crystal & symmetry & system & functional & computed band gap [eV] & experimental value \\
\hline
V$_{3}$GaO$_{8}$ & No. 8 & - & PBEsol+DMFT & 0.0 & - \\
HfSnS$_{2}$ & No. 166 & - & SOGGA & 0.0 & - \\
In3GaSe3S & Cm & - & r2SCAN0 & 2.2 & - \\
SrCd$_{2}$PtPb & No. 107 & lattice parameters set to SrMg$_{2}$PtPb values & BEEF-vdW & 0.0 & - \\
TaTiPd$_{4}$Zn$_{2}$ & No. 65 & - & HSE & 0.0 & - \\
SrMgZnGa$_{2}$ & No. 119 & under 4 GPa & HISS & 0.0 & - \\
AgBSe$_{2}$ & No. 15 & - & PBEsol0 & 2.9 & - \\
Ru3Al2Sn & P-3m1 & - & HSE & 0.0 & - \\
Zr$_{2}$VMo$_{2}$ & No. 166 & - & HISS & 0.0 & - \\
ordered Mg$_{0.5}$Cd$_{0.5}$Se & No. 115 & +1.5% (100) biaxial strain & GGA-PBEsol & 1.2 & - \\
Ca$_{2}$MgN$_{6}$C$_{6}$O$_{6}$ & No. 148 & - & RS-DDH & 7.0 & - \\
W3Cr & Cmmm & - & HSE & 0.0 & - \\
Au$_{4}$H$_{4}$SeS$_{3}$ & No. 8 & - & rev-vdW-DF2 & 1.7 & - \\
Ti$_{2}$BN & No. 63 & sheared by +1.5% between the [100] and [010] axes & HSE & 0.0 & - \\
Ta$_{3}$In & No. 123 & -1.2% (100) biaxial strain & HISS+SOC & 0.0 & - \\
LaScCS & No. 160 & lattice parameters set to YScCS values & MS-PBEl & 0.3 & - \\
Sc$_{3}$ZrSb$_{2}$ & No. 115 & - & HSE & 0.0 & - \\
rhombohedral perovskite LaAlO$_{3}$ & - & +1.6% (10$\bar{1}$0) biaxial strain & HSE & 5.1 & unstrained LaAlO3 (R-3c): band gap 5.6 eV (single crystal, optical measurement) \\
Mn$_{2}$CdZnO$_{4}$ & No. 121 & lattice parameters set to Mg$_{2}$CdZnO$_{4}$ values & PBEsol+DMFT & 1.1 & - \\
ordered Mg$_{0.5}$Zn$_{0.5}$O & No. 160 & biaxially strained by +3.6% in the (10$\bar{1}$0) plane, cell otherwise fixed & HSE & 2.9 & Mg0.5Zn0.5O (alloy): band gap 4.5 eV (film, metastable solid solution) \\
Zn$_{3}$Al & No. 2 & - & HSE & 0.0 & - \\
BiTeF & No. 186 & -1% (0001) biaxial strain & HSE & 2.2 & - \\
Ga$_{3}$AlSb$_{3}$As & No. 6 & - & HSE & 0.2 & - \\
Mg$_{2}$CdZn$_{3}$Te$_{6}$ & No. 156 & +0.8% (0001) biaxial strain & GW (G₀W₀@HSE06) & 2.5 & - \\
LiICl$_{2}$ & No. 194 & - & AM05 & 0.8 & - \\
ordered Mg$_{0.5}$Hg$_{0.5}$S & No. 12 & - & GGA-PBEsol & 1.5 & - \\
Cd$_{2}$Zn$_{4}$S$_{3}$Se$_{3}$ & No. 156 & -0.5% (10$\bar{1}$0) biaxial strain & DD-RSH-CAM & 2.2 & - \\
Ba2IrCu & R3m & at 2 GPa & SOGGA11 & 0.0 & - \\
AlHBr & Immm & - & HSE & 0.9 & - \\
Sc$_{5}$GaN$_{6}$ & No. 10 & - & r2SCAN0 & 2.3 & - \\
ordered Sn$_{1.25}$Si$_{0.75}$C & No. 156 & - & r²SCAN & 0.0 & - \\
MgZnS2 & R-3m & - & RS-DDH & 3.4 & - \\